Formula	Space group	Case	experiment	Theory	Remark	Result
orthorhombic TaMo$_{2}$	Cmcm	-	-	PBEsol	-	ρ(300 K) 5 micro-ohm cm
Ir2ZnGa	P4/mmm	-	-	r2SCAN	-	density of electronic states g(E) within roughly 0.2 eV on either side of the Fermi level 0.205 states/eV per atom
Ca6S5Se	C2/m	-	-	PET-OMAD-S (machine-learned potential)	-	formation energy per atom -2.2 eV/atom
β-mercury sulfide	-	-	HgS (F-43m): optical gap 0.54 eV (film, absorption edge from transmission and reflection)	HSE06+D3(BJ)	-	computed lowest direct band-gap energy E$_{dir}$ 0.429 eV
PdNi3Si4	Amm2	+1% biaxial strain in the (100) plane	-	r2SCAN	-	distance from Si to its farthest first-shell neighbor 2.929 Å; out-of-plane strain ε$_{⊥}$ for the (100) orientation -1.359 %
rhombohedral CS$_{14}$	R-3m	under 1.5 GPa pressure	-	HSE06+D3	-	lowest zone-center optical phonon frequency (negative if imaginary) 31.41 cm^-1
C2GeSi7	R3m	-	-	HSE06	doubtful: it includes the strain energy of another functional's geometry	formation energy per atom 0.3 eV/atom
orthorhombic Zr$_{2}$Ni$_{2}$Ga	Cmmm	-	-	SevenNet-l3i5 (machine-learned potential)	-	lowest zone-center optical phonon frequency (negative if imaginary) 68.58 cm^-1
cubic calcium scandate	Fd-3m	-	-	PBEsol	without LO-TO splitting	highest optical phonon frequency at Γ 624 cm^-1
tetragonal MnNiCu$_{2}$	I-4m2	-	-	PBEsol	-	bulk modulus B 172 GPa
trigonal PtSn$_{2}$S$_{3}$Se$_{3}$	P3m1	-	-	rVV10	-	stiffness matrix element C44 11.69 GPa; polycrystalline Poisson's ratio ν (Hill average) 0.283
monoclinic Ti$_{2}$TaMo$_{3}$	Pm	-	-	PBEsol	-	density of electronic states g(E) within roughly 0.4 eV on either side of the Fermi level 0.916 states/eV per atom; frequency of the highest optical mode at Γ in the computed cell 282.7 cm^-1